Simulation summary

monoclinic AsSbSTe₂ in Pm by PBEsol (remark: doubtful: the gap is so narrow that the bands may be crossed or inverted) -> calculated band gap E_g 0.08 eV
rhombohedral In₅Ga₂NAs₆ in R3m by PET-OMAD-S (machine-learned potential) -> V/N 24.7 Å³/atom
tetragonal ZnSn₃O₄ in P4mm by r2SCAN+rVV10 -> calculated band gap E_g 1.17 eV
Ga4AlAs5 in I-4 by HSE06 -> calculated direct gap E_g,dir 1.589 eV [lab value: Al0.2Ga0.8As (alloy, F-43m): band gap = 1.7 eV (film, host layers of quantum well solar cell)]
hexagonal HfTaNb₂C₄ in P-6m2, -2.25% uniaxial strain along [0001] by PBEsol -> density of states N(E) averaged over approximately E_F ± 0.2 eV 0.317 states/eV per atom
cubic niobium metal (Nb) in Im-3m, +1% biaxial strain in the (001) plane by GFN1-xTB (tight binding) -> E_strain 1.789 meV atom⁻¹, average in-plane stress (σ_xx + σ_yy)/2 (tensile > 0) 1.319 GPa
orthorhombic AuInSn in Amm2, -1% uniaxial strain along [001] by PBEsol -> density of states N(E) averaged over approximately E_F ± 0.4 eV 0.373 states/eV per atom, E_strain 0.627 meV atom⁻¹, σ (uniaxial, tension positive) -0.519 GPa
tetragonal Fe₂Pt₃Ni₃ in P-4m2, -3% biaxial strain in the (001) plane by AM05 -> net magnetization 1.16 μB per atom
wurtzite cadmium selenide, -3% uniaxial strain along [0001] by optB88-vdW -> calculated direct gap E_g,dir 0.547 eV [lab value: unstrained CdSe (P63mc): band gap = 1.7 eV (bulk)]
AgPdNi2Si4 in Pm by SevenNet-0 (machine-learned potential) (remark: doubtful: it relaxed to a cell whose proportions differ from the given one's by over 8%) -> Hill shear modulus 31.76 GPa, VRH Young's modulus 88.14 GPa
rhombohedral ScGa₂AlO₆ in R3, on the lattice of ScIn2AlO6 by SevenNet-l3i5 (machine-learned potential) -> Hill shear modulus 34.67 GPa, VRH Young's modulus 94.38 GPa, second-order elastic constant C11 207.8 GPa, second-order elastic constant C12 109.9 GPa, second-order elastic constant C13 70.55 GPa, second-order elastic constant C33 139.7 GPa
rhombohedral ordered ZnSn₀.₅Ge₀.₅O₃ in R3 by PBE -> calculated band gap E_g 1.58 eV
cubic rubidium germanium bromide by SevenNet-0 (machine-learned potential) -> V/N 34.0 Å³/atom [lab value: RbGeBr3 (Pna21): volume = 34.80 Å³/atom (diffraction)]
rhombohedral antimony tritelluride (Sb₂Te₃) in R-3m, +2% biaxial strain in the (0001) plane by PBE+D3(BJ) -> relative change in the (0001) interplanar spacing -2.150 %
tetragonal HfFe₂AlSb in P4mm by PBE -> formation energy from the elements -0.07 eV/atom
Hf2Nb2N3 in R3m by optB88-vdW (remark: doubtful: it includes the strain energy of another functional's geometry) -> formation energy from the elements -1.24 eV/atom
tetragonal InGa₂B₂As₅ in I-4m2 by PET-MAD-S 1.6 (machine-learned potential) -> lowest ω_opt(Γ) (< 0 if imaginary) 59.66 cm⁻¹
hexagonal YZr in P-6m2 by PBE -> calculated band gap E_g 0.00 eV
trigonal ordered Sn₀.₂₅Si₁.₂₅Ge₀.₅C in P3m1 by PET-MAD-S 1.6 (machine-learned potential) -> formation energy from the elements 0.32 eV/atom
cubic PtTl₄ in Im-3m, at 2 GPa by r2SCAN -> V/N 27.9 Å³/atom
InGaN2 in P-4m2 by PET-OMAD-S (machine-learned potential) -> V/N 13.3 Å³/atom
rhombohedral Rb₄Mg₃MnF₁₂ in R-3m by PBE+U -> formation energy from the elements -3.40 eV/atom
trigonal Al₃PAs₂ in P3m1, +0.5% biaxial strain in the (0001) plane by PBEsol -> relative change in the (0001) interplanar spacing -0.271 %
fluorite-type silicon dioxide by PBEsol -> calculated direct gap E_g,dir 1.893 eV [lab value: SiO2 (P42/mnm): optical gap = 8.75 eV (single crystal, 290 K, optical absorption threshold)]